DFT results

- zinc-blende magnesium selenide [F-43m, #216], -2.25% (110) biaxial strain: MS1 volume 25.9 Å3/atom
- LaRhSi [P4/nmm, #129]: PBEsol+DMFT theoretical bandgap energy 0.00 eV; vs expt.: LaRhSi (cubic, P213): band gap 0 eV (a metal, no gap)
- RbIn₂ClBr₂ [I4/mmm, #139]: DFT-HSE06 volume 37.5 Å3/atom
- Fe2Pt [Cmmm], on the lattice of Fe2Co: DFT-r2SCAN (remark: doubtful) frequency of the lowest Γ-point optical mode (negative values denote imaginary frequencies) 72.34 cm^-1
- caesium hexafluoroosmate(V) [R-3, #148]: DFT-HSE06 volume 19.7 Å3/atom
- SiGe [Imm2], -2.4% biaxial strain in the (001) plane, other dimensions held: GFN1-xTB (tight binding) E(ε) − E(0) 15.96 meV per atom, average in-plane stress (tensile positive) -4.646 GPa
- Na₂H₂ClF₃ [Pm, #6]: sX-LDA theoretical bandgap energy 5.52 eV
- CdGaSbTe [R3m, #160]: PET-MAD-S 1.6 (machine-learned potential) heat of formation -0.37 eV atom⁻¹
- Cu₃SbS₄ [P-43m, #215], +1.2% [111] uniaxial strain: DFT-r2SCAN (remark: without LO-TO splitting) ω_max(Γ) 302 cm^-1; vs expt.: Cu3SbS4 (I-42m): highest zone-centre phonon 340 cm⁻¹ (nanostructure, micro-Raman)
- BaLaPt₄ [F-43m, #216]: DFT-PBEsol frequency of the lowest Γ-point optical mode (negative values denote imaginary frequencies) 71.47 cm^-1, EPC constant λ 0.659, electron mean free path at 300 K 4.185 nm
- strontium monotelluride [P6₃/mmc, #194], pressurized to 6 GPa: DFT-HSE06 frequency of the lowest Γ-point optical mode (negative values denote imaginary frequencies) 97.25 cm^-1
- KSnH [P2₁/m, #11]: PET-MAD-S 1.6 (machine-learned potential) frequency of the lowest Γ-point optical mode (negative values denote imaginary frequencies) 73.59 cm^-1
- HgZn₅S₆ [C222, #21]: DFT-PBEsol (remark: without LO-TO splitting) ω_max(Γ) 330 cm^-1
- nickel(III) fluoride [R-3c, #167], in the PdF₃ lattice: DFT-HSE06 (remark: doubtful: it relaxed to a cell whose proportions differ from the given one's by over 8%) theoretical bandgap energy 0.00 eV
- CaZnSi [C2/m, #12]: WC theoretical bandgap energy 0.00 eV
- SrYCuSe₃ [Cmcm, #63]: PET-MAD-S 1.6 (machine-learned potential) volume 24.6 Å3/atom
- Cu₃AgCl₄ [I-42m, #121], -1.6% (001) biaxial strain: HSEsol theoretical bandgap energy 2.09 eV
- Ti4InGeN2 [P-6m2]: r2SCAN+D3(BJ)-ATM electronic density of states near the Fermi level (within about 0.2 eV) 0.510 states/eV per atom
- Pd₂In₃ [P-3m1, #164], -1.6% (0001) biaxial strain: SCAN theoretical bandgap energy 0.00 eV
- HfMoS₃Te [P3m1, #156]: r2SCAN+rVV10 (remark: without LO-TO splitting) ω_max(Γ) 390 cm^-1
- Y₂AlN₃ [Immm, #71], +0.8% (010) biaxial strain: HISS theoretical bandgap energy 2.18 eV
- BeZn3SeTe3 [Cm]: PET-OMAD-S (machine-learned potential) bulk modulus B 54 GPa
- FeSi-type ruthenium monosilicide, +1% [110] uniaxial strain: DFT-HSE06 theoretical minimum direct band gap 0.860 eV, E(ε) − E(0) 1.351 meV per atom, σ (uniaxial, tension positive) 3.350 GPa; vs expt.: unstrained RuSi (P213): band gap 0.31 eV (activated resistivity)
- In₆Sb₂Se₃S [Amm2, #38]: DFT-r2SCAN heat of formation -0.43 eV atom⁻¹